compound  space group  functional  mean atomic volume [Å³ per atom]  lab value
TiNbCo4  R-3m  DFT-PBEsol  11.9  -
iron (Fe)  Fm-3m  SevenNet-0 (machine-learned potential)  10.7  volume = 11.58 Å³/atom (diffraction)